First-principles data

We ran PBE on the monoclinic InGaPAs (010) surface (#8) (4.1 Å film) and found that its E_surf is 0.4 J/m^2.
We ran r2SCAN on the (110) surface of NiH (Fm-3m) (3.9 Å film) and found that its film thickness t from the outermost nuclear positions is 2.398 Å and its shortest interatomic distance is 1.767 Å.
We ran CHGNet 0.3.0 (machine-learned potential) on tetragonal CaPbMo2O8 (#82) and found that its C44 is 14.89 GPa and its Poisson's ratio ν_H in the Hill approximation is 0.381.
We ran r2SCAN on the (001) surface of RuO2 (P42/mnm) (6.2 Å film) (remark: doubtful: it includes the strain energy of another functional's geometry) and found that its E_surf is 2.0 J/m^2.
When Ta3Nb2VN6 (P3) is calculated with r2SCAN, the density of states N(E) averaged over approximately E_F ± 0.4 eV is 0.140 states/eV per atom.
When the (11-20) surface of CuPt-ordered InGaAs2 (R3m) (4.2 Å film) is calculated with PBEsol, the E_vac − E_VBM is 5.2 eV.
When hexagonal Hf2ZrW3N6 (#174) is calculated with PBEsol, the enthalpy of formation is -1.3 eV per atom.
We ran r2SCAN on monoclinic Mg2GeSiN4 (#4) and found that its directionally averaged hole effective mass (harmonic mean) is 1.614 m0.
When a 2D sheet of orthorhombic BN (#42) (2 layers) is calculated with rev-vdW-DF2, the E_vac − E_VBM is 5.9 eV.
We ran AM05 on monoclinic PdNi7Ge4Si4 (#6) and found that its density of states N(E) averaged over approximately E_F ± 0.4 eV is 0.305 states/eV per atom.
When the monoclinic SiO2 (100) surface (#4) (13.1 Å film) is calculated with PBE0@PBE, the CBM depth below vacuum is 4.1 eV. Experimentally, SiO2 (phase not stated) has an electron affinity of 0.9 eV.
We ran PET-OMat-S (machine-learned potential) on Al2CS (R3m) and found that its modulus of rigidity (Hill average) is 61.15 GPa, its isotropic Young's modulus in the Voigt–Reuss–Hill (VRH) scheme is 150.7 GPa, its C11 is 217.5 GPa, its C12 is 62.00 GPa, its C13 is 32.48 GPa and its C33 is 167.5 GPa.
When an aluminum-for-germanium substitution (site 5 of 5) in trigonal Sn3Ge5CSi3 (#156) (20% Al) is calculated with LDA, the density of states N(E) averaged over approximately E_F ± 0.4 eV is 0.173 states/eV per atom.
We ran PBE on the rhombohedral SiGe (11-20) surface (#166) (9.9 Å film, hydrogen-capped) and found that its CBM depth below vacuum is 3.6 eV.
We ran PBE on the trigonal NiTeSe (11-20) surface (#156) (9.3 Å film) (remark: doubtful: it includes the strain energy of another functional's geometry) and found that its E_surf is 0.6 J/m^2.
When a (010) film of TiSi (about 8 Å thick, with Hf for the outermost Ti) is calculated with PBEsol, the WF is 3.6 eV.
We ran PBE+D3(BJ) on a sheet of SbGaSe2Te (R3m) (2 layers) and found that its ⟨d_NN⟩ is 2.759 Å, its separation of the outermost nuclei along the surface normal is 16.08 Å and its average interlayer distance d is 9.462 Å.
When Fe2AlB2 MAB phase is calculated with PET-OMat-S (machine-learned potential), the enthalpy of formation is -0.4 eV per atom.
We ran LDA on the (110) surface of CoNiAl2 (P4/mmm) (8.0 Å film) and found that its density of states N(E) averaged over approximately E_F ± 0.2 eV is 0.639 states/eV per atom.
We ran LAK on a 2D sheet of 2H-CdI2 (4 layers) and found that its CBM effective mass is 0.48 m0.
We ran TPSS on neutral magnesium on the hafnium site in orthorhombic MgHfB4 (#47) (24-atom cell) and found that its density of states N(E) averaged over approximately E_F ± 0.4 eV is 0.192 states/eV per atom.
We ran LDA on orthorhombic SrLa3Si8 (#21) and found that its density of states N(E) averaged over approximately E_F ± 0.4 eV is 0.451 states/eV per atom and its energy of mixing ΔE_mix (reference states: SrSi2 and LaSi2, both in space group I41/amd) is 0.864 meV per atom.
We ran PBEsol on monoclinic Pb5SnSe6 (#12) and found that its cell volume per atom is 28 Å³ per atom.
When the (11-20) surface of SiC (P-6m2) (9.3 Å film) is calculated with HSE03, the CBM depth below vacuum is 4.2 eV. In the lab, SiC (6H, P63mc) shows an electron affinity of 3.3 eV.
We ran optB86b-vdW on 1T-HfS2 (#164) and found that its theoretical largest gap near E_F is 0.837 eV and its theoretical electronic gap between occupied and empty levels is 0.837 eV. Measurements on it find a band gap of 2.01 eV (CdI2-type layered hexagonal, single crystal, 300 K, optical absorption).
We ran HSE06 on the trigonal SnSi3C4 (11-20) surface (#156) (8.0 Å film) and found that its theoretical smallest valence-to-conduction band gap at the same k-point is 1.331 eV.
When B substituting for C (site 1 of 5) in Hf2WTi2C5 (R3m) (6.67% B) is calculated with revPBE, the density of states N(E) averaged over approximately E_F ± 0.4 eV is 0.253 states/eV per atom.
We ran PBE on the tetragonal Mg3ZnO4 (110) surface (#123) (4.3 Å film) and found that its CBM depth below vacuum is 2.7 eV.
We ran r2SCAN on monoclinic Ge2Bi2S5 (#8) and found that its average distance between Bi and its 6 nearest neighbours is 2.835 Å.
When orthorhombic Ba2Si3Ge (#44) is calculated with PBEsol, the cell volume per atom is 25 Å³ per atom.
When rhombohedral Ca2Pt3O8 (#166) is calculated with PBE, the theoretical largest gap near E_F is 1.091 eV and the theoretical electronic gap between occupied and empty levels is 1.091 eV.
When beta-NaS (#194) is calculated with HSE06@PBE, the theoretical smallest valence-to-conduction band gap at the same k-point is 2.263 eV.